Computed values

HSE06 predicts that SnTiO3 [No. 167] has a computed energy gap of 1.7 eV. When SnTiO3 (R-3) is measured, the band gap is 1.82 eV (powder, diffuse reflectance).

PBEsol gives TaRh2Al5 [No. 139] a c33 of 247.7 GPa, a c44 of 103.9 GPa, a Hill-averaged Poisson ratio of 0.247, a polycrystalline longitudinal sound velocity of 6.244 km s⁻¹, a polycrystalline shear wave velocity of 3.618 km s⁻¹ and a Debye temperature derived from elastic moduli of 489.2 K.

r2SCAN predicts that Ta2MoMn [Fm-3m] has a c44 of 80.85 GPa, a Hill-averaged Poisson ratio of 0.315, a polycrystalline longitudinal sound velocity of 5.246 km s⁻¹, a polycrystalline shear wave velocity of 2.726 km s⁻¹ and a Debye temperature derived from elastic moduli of 364.4 K.

PBEsol predicts that Sr2RuS4 [No. 139] (P = 2 GPa) has a near-Fermi-level density of states (DOS, window half-width ≈ 0.2 eV) of 0.648 states/eV per atom.

PBEsol predicts that BaPdBN [No. 129] has a near-Fermi-level density of states (DOS, window half-width ≈ 0.2 eV) of 0.165 states/eV per atom.

PBEsol gives Cu2MgCl4 [Aem2] (at 0.5 GPa) a computed energy gap of 1.2 eV.

LMBJ predicts that Sr2Ca2MgCdP4 [No. 8] has a computed energy gap of 1.7 eV.

MS0 predicts that Hf5Bi4 [I4/m] has a near-Fermi-level density of states (DOS, window half-width ≈ 0.2 eV) of 0.977 states/eV per atom.

PBEsol predicts that Sc2Au4Cd3 [P-3m1] has a near-Fermi-level density of states (DOS, window half-width ≈ 0.2 eV) of 0.506 states/eV per atom.

HSE06 predicts that Nb2V2B3 [No. 12] has a cell volume per atom of 12 Å³/atom.

GLLB-SC predicts that chalcopyrite CdSnP2 [I-42d] (+1% biaxial strain in the (100) plane) has a computed direct gap Eg,dir of 1.053 eV. In the lab, unstrained CdSnP2 (chalcopyrite, I-42d) shows a band gap of 1.17 eV (298 K, direct).

r2SCAN gives Sc2Hf5ZrN8 [I4/mmm] (at 4 GPa) a volume change of -1.435 %.

LDA gives AgNa4Cl5 [No. 71] (lattice fixed to that of KNa4Cl5) a computed energy gap of 2.5 eV.

PBEsol gives USiS [P4/nmm] a cell volume per atom of 18 Å³/atom. In the lab, it shows a volume of 19.59 Å³/atom (diffraction).

PET-OMat-S (machine-learned potential) gives Nb6WFe [Amm2] a lowest zone-center optical phonon frequency (negative if imaginary) of 127.6 1/cm.

PBEsol predicts that Hf5Zn2Al [No. 139] (lattice fixed to that of Ti5Zn2Al) has a bulk elastic modulus of 222 GPa.

HSE06 gives Y3O [No. 182] a cell volume per atom of 24 Å³/atom.

PBEsol gives Ag2ZnSiS2Te2 [No. 5] an effective mass of electrons of 0.12 m_0.

PBEsol gives BaAgTeF [P4/nmm] a cell volume per atom of 24 Å³/atom.

PBEsol predicts that HfCu2 [No. 139] has a near-Fermi-level density of states (DOS, window half-width ≈ 0.2 eV) of 0.480 states/eV per atom and a Fermi-surface average of vF of 2.667 10⁵ m/s.

MACE-MPA-0 (machine-learned potential) predicts that Ru4Si3Ge [R3] (-2.4% uniaxial strain along [1-100]) has a cell volume per atom of 13 Å³/atom.

MACE-MPA-0 (machine-learned potential) gives CaSnZn2O4 [Pmm2] a heat of formation of -1.8 eV/atom.

HSE06 gives Mg2PN3 [Cmc21] (-1.2% uniaxial strain along [010]) a first-shell P bond distance (max.) of 1.687 Å and a strain averaged over the two transverse directions of 0.402 %.

M08-HX gives In3Al2B3P8 [No. 16] (-1% (010) biaxial strain) a computed direct gap Eg,dir of 3.030 eV.

HSE06 predicts that MnTiF6 [R-3] has a largest atomic spin magnetic moment of 4.641 Bohr magnetons.

revTPSS gives MnCo2Al3 [No. 139] (remark: doubtful: it includes the strain energy of another functional's geometry) a heat of formation of -0.4 eV/atom.

PBEsol gives SnHg2ZnTe4 [No. 160] a heat of formation of -0.1 eV/atom.

r2SCAN predicts that Cd2Pb2Sb3P [No. 5] (remark: doubtful: it includes the strain energy of another functional's geometry) has a heat of formation of 0.0 eV/atom.

r2SCAN gives rhombohedral LaGaO3 [R-3c] (at 1.5 GPa) a computed energy gap of 4.5 eV. In experiments on LaGaO3 (Pnma) at ambient pressure, the band gap is 4.4 eV.

HSE06 predicts that La2Te2HF [No. 187] has a bulk elastic modulus of 68 GPa.

PET-OMat-S (machine-learned potential) gives MnRhCoGe [No. 216] a polycrystalline longitudinal sound velocity of 5.390 km s⁻¹, a polycrystalline shear wave velocity of 2.665 km s⁻¹ and a Debye temperature derived from elastic moduli of 378.6 K.

PET-OMAD-S (machine-learned potential) predicts that TiNbTe [No. 129] (remark: doubtful: it includes the strain energy of another functional's geometry) has a heat of formation of -0.5 eV/atom.